Calculated properties

With PBEsol+D3(BJ), we obtain for beta-indium(II) selenide in P63/mmc ((0001) biaxial strain, ε = +1.5%) (remark: without LO-TO splitting) an ω_max(Γ) of 233 cm-1. In the lab, unstrained InSe (P63/mmc) shows a highest zone-centre phonon of 226.7 cm⁻¹ (single crystal, Raman).
Calculations on a two-dimensional crystal of Ga2TeSe (+1% in-plane biaxial strain) with PET-OMat-S (machine-learned potential) (remark: without LO-TO splitting) yield an ω_max(Γ) of 274 cm-1.
With PET-OMat-S (machine-learned potential), we obtain for Ta4VC5 in R-3m (remark: without LO-TO splitting) an ω_max(Γ) of 646 cm-1.
With PW91, we obtain for cassiterite (tin(IV) oxide) (uniaxially strained by +0.75% along [100]) (remark: without LO-TO splitting) an ω_max(Γ) of 720 cm-1. In experiments on unstrained SnO2 (rutile, P42/mnm), the highest zone-centre phonon is 782 cm⁻¹ (single crystal, B2g).
With Stillinger-Weber (force field), we obtain for Cd3HgS2Se2 in Pm (remark: without LO-TO splitting) an ω_max(Γ) of 356 cm-1.
With DFT (PBEsol), we obtain for K2AgInF6 in Fm-3m (remark: without LO-TO splitting) an ω_max(Γ) of 502 cm-1.
With DFT (PBEsol), we obtain for Ti3AlN4 in P3m1 (remark: without LO-TO splitting) an ω_max(Γ) of 684 cm-1.
With r2SCAN meta-GGA, we obtain for NaNbS2 in P63/mmc ((10-10) biaxial strain, ε = +3%) (remark: without LO-TO splitting) an ω_max(Γ) of 398 cm-1.